Computed values

Ni8GeSi7 (Cm), +1.6% biaxial strain in the (001) plane
functional: r²SCAN
remark: doubtful
energy relative to the unstrained structure: 4.651 meV per atom

Ba<sub>3</sub>MnGaO<sub>6</sub> (#167)
functional: PBE+U
ΔE<sub>f</sub>: -2.59 eV per atom

Fe2PtNi (Pmmm), -1.2% uniaxial strain along [010]
functional: DFT-LDA
magnetic moment per atom: 1.56 μ_B/atom

GaSc<sub>2</sub>N<sub>3</sub> (#156)
functional: r2SCAN0
theoretical E<sub>gap</sub>: 4.19 eV

WPt<sub>3</sub> (#139)
functional: r²SCAN
remark: without LO-TO splitting
highest Γ-point phonon frequency: 182 cm^-1

As<sub>2</sub>SeS<sub>2</sub>, sheet
functional: RPBE
conduction band minimum below the vacuum level: 3.62 eV

WSSe (#160), under an applied pressure of 1 GPa
functional: HSE06@PBE
theoretical E<sub>gap</sub>: 1.17 eV
measured: WSSe (R3m): optical gap = 1.77 eV (film, 1 layer, 295 K, micro-photoluminescence peak)

Pb<sub>2</sub>ZnReO<sub>6</sub> (#225)
functional: GGA-PBE
ΔE<sub>f</sub>: -1.29 eV per atom